First-principles data

TiNiCu4Al2 in #47 by EAM (force field) -> Voigt–Reuss–Hill shear modulus 23.69 GPa, Hill-averaged Young's modulus 64.64 GPa, ν_H 0.364, polycrystalline longitudinal sound velocity 4.235 km/s, shear sound speed (polycrystalline) 1.959 km/s, Θ_D (elastic) 273.0 K
Ta2NbIr3Al3 in #38 by PET-MAD-S 1.6 (machine-learned potential) -> enthalpy of formation -0.74 eV/atom
La2NiGaO6 in C2/m, spins ferromagnetic by r²SCAN -> volume per atom 11.6 Å³ per atom
CoPtPd6Si8 in #6 by GGA-PBEsol -> avg. NN distance at the Pd site (10 neighbors) 2.637 angstrom
YAgTeSe in P2/m by PET-MAD-S 1.6 (machine-learned potential) -> incompressibility 47 GPa
β-acetonitrile (C2H3N) in Cmc21 by PBEsol+D3(BJ) -> electron effective mass m* 1.10 m₀
Cu2Nb2O7 in C2/m by HSE -> net magnetic moment μ 0.18 μB/atom
orthorhombic-I ZrO2 in #61, +1.5% shear, axes [010] and [001] by evGW@r²SCAN -> theoretical electronic band gap 5.69 eV [experiment: unstrained ZrO2 (P21/c): band gap = 5.5 eV]
rock-salt InSb in Fm-3m, at 1 GPa by WC -> theoretical electronic band gap 0.00 eV [experiment: InSb (sphalerite, F-43m) at ambient pressure: band gap = 0.17 eV (300 K, direct)]
CdGaSbTe in R3m by r²SCAN -> enthalpy of formation -0.35 eV/atom
Co4AgNi in P-6m2 by GGA-PBEsol -> shear sound speed (polycrystalline) 2.975 km/s, Θ_D (elastic) 438.2 K
Cs4Se2TeS3 in #9, P1 atomic arrangement with 62% mixed pairs by r²SCAN (remark: doubtful: a label or description may not fit the structure that was computed) -> theoretical electronic band gap 1.14 eV
Ta5Cu in #12 by HSE -> DOS within ~0.2 eV of E_F 0.606 states/eV per atom
C8H2Cl4O4 in #12, at 3 gigapascals by r²SCAN+D3(BJ) -> theoretical electronic band gap 3.51 eV
FePt6Ag in P4/mmm by EAM (force field) -> incompressibility 262 GPa
Ta4Ir5P5 in I-4, at 6 GPa by HSE -> theoretical lowest direct bandgap 1.838 eV